## Nb4Mn3Fe in Pmmm
r2SCAN meta-GGA results
total magnetic moment per atom: 0.00 μB per atom

## Ti5WCo4 in P4/mmm
r2SCAN meta-GGA results
remark: metallic, and in good metals electrons carry most of the heat
B/G ratio: 2.13
longitudinal acoustic velocity: 5.86 km/s
transverse speed of sound: 3.15 km/s
average speed of sound: 3.51 km/s
Debye temperature TD: 435 K
κL,min: 1.2 W m⁻¹ K⁻¹

## Y14Ge4O29F5 in P1
HSE06 hybrid DFT results
theoretical E_gap: 2.09 eV

## La5Zn4Ge in P4/mmm
r2SCAN meta-GGA results
5d orbital population per La atom (occupied states): 2.5
barycentre of the filled part of the La 5d band referenced to the Fermi energy: -1.64 eV
4f orbital population per La atom (occupied states): 0.2
barycentre of the filled part of the La 4f band referenced to the Fermi energy: -0.96 eV
3d orbital population per Zn atom (occupied states): 9.9
barycentre of the filled part of the Zn 3d band referenced to the Fermi energy: -7.16 eV

## LaNiAuSi2 in I-4m2
r2SCAN meta-GGA results
Drude plasma energy ħΩ_p: 4.90 eV
√⟨v_F²⟩: 6.23 ×10⁵ m/s
ρ0 × λ: 13.0 ×10⁻¹⁶ Ω m²
plasma frequency along the direction where it is lowest: 4.44 eV
ħω_p (max): 5.72 eV
ρλ along the most favorable axis: 9.71 ×10⁻¹⁶ Ω m²

## KTlO in C2/m
r²SCAN shifted to the HSE06 gap results
theoretical energy difference ΔE (absorption onset minus band gap): 0.69 eV
direct absorption edge (α = 10 μm⁻¹): 3.16 eV
coefficient of direct absorption for 589 nm light: 0.00 per μm
ideal solar conversion efficiency of a 0.5 micron thick PV cell without phonon-assisted absorption: 7.8 %

## CaCoH3 in Pm-3m
r2SCAN meta-GGA results
cell volume per atom: 8.8 A^3/atom

## CaLa4Y in P4/mmm
r2SCAN meta-GGA results
cell volume per atom: 38.2 A^3/atom

## Ba2Sr3Al5Sn in P-6m2
r2SCAN meta-GGA results
modulus of elasticity in shear: 23.8 GPa
elastic modulus: 58.6 GPa
Poisson ratio: 0.23
mass per unit volume: 3.95 g/cm³
bulk modulus: 36.2 GPa
AU: 0.02

## Cs2Cu2TiS4 in P42/mcm
r²SCAN+rVV10 results
electron band mass: 0.89 m_0

## IrZn4 in C2/c, 193Ir Mössbauer spectrum
r2SCAN meta-GGA results
isomeric shift of iridium referred to Ir metal: -0.64 mm/s

## BaZn2F6 in C2/m
r2SCAN meta-GGA results
electron band mass: 0.56 m_0

## C22H32N2O5 in P1
r²SCAN+rVV10 results
modulus of elasticity in shear: 4.1 GPa
elastic modulus: 10.9 GPa
Poisson ratio: 0.32
mass per unit volume: 1.29 g/cm³
bulk modulus: 9.4 GPa
AU: 4.1

## Ho2UN4 in Pbam
r2SCAN meta-GGA results
density-of-states mass of conduction electrons: 5.2 m_0
effective DOS Nc (T = 300 K): 3e+20 cm⁻³
ΔE to next CB: 0.00 eV
hole effective mass mh*: 1.3 m_0
valence-band density-of-states effective mass: 1.3 m_0
Nv at 300 K: 3.9e+19 cm⁻³

## LaPt6B2 in P6/mmm
r2SCAN meta-GGA results
remark: metallic, and in good metals electrons carry most of the heat
B/G ratio: 3.72
longitudinal acoustic velocity: 4.14 km/s
transverse speed of sound: 1.84 km/s
average speed of sound: 2.08 km/s
Debye temperature TD: 241 K
κL,min: 0.66 W m⁻¹ K⁻¹

## La3Cd2Sb3O14 in R-3m
r2SCAN meta-GGA results
in-plane electron effective mass m*ab: 0.37 m_0
electron effective mass along the c axis: 0.45 m_0

## CeB2C2 in P4/mbm
r2SCAN meta-GGA results
largest on-site spin moment (sphere-integrated): 0.86 Bohr magnetons
mean spin-splitting energy over the uppermost 1 eV of the occupied bands: 0.034 eV
average spin splitting within 1 eV above the conduction band minimum: 0.033 eV
highest degree of spin polarisation of an electric current: 0.0 %
E(best non-AM order) − E(best AM order): 0.1 meV per magnetic atom
experiment: ordered moment 1.5 μB (for Ce, 4.7 K, neutron powder diffraction)

## MnRhSe2 in Pmm2
r²SCAN+rVV10 results
volume scaling exponent of the magnetic moment: 0.31
bulk modulus: 32.6 GPa

## K2Cr2GeS6 in C2/m
r2SCAN meta-GGA results
formation energy: -1.05 eV atom⁻¹

## Pr6Si4S17 in P-1
r2SCAN meta-GGA results
remark: 4f levels left out
theoretical E_gap: 2.86 eV

## Ti2PdIn in P4/mmm
r2SCAN meta-GGA results
ε′(633 nm): 1.0
absorptive part ε2 of the complex permittivity for 633 nm light: 21

## Cs6AgAu2I3 in C2/m
r²SCAN+rVV10 results
E_hull: 108 meV per atom
E_coh: 2.56 eV atom⁻¹
mass per unit volume: 4.47 g/cm³
SOC-corrected formation energy: -0.876 eV atom⁻¹

## ordered Hf0.5Zr0.5Cu in P4/mmm
r2SCAN meta-GGA results
bare conduction-electron plasma energy Ep: 4.16 eV
smallest principal Drude plasma energy ħω_p: 3.30 eV
energy of the lowest plasmon mode: 14.18 eV
plasmonic quality factor −ε1/ε2 at 633 nm: 0.14
opaque-surface solar absorptance α_sol: 43 %
visible transmittance T_vis at a film thickness of 10 nm: 31 %

## Sc5AgIn4 in P4/mmm
r2SCAN meta-GGA results
CIELAB lightness L*: 75
color coordinate a*: 0.00
yellowness (b*): -1
CIELAB chroma: 1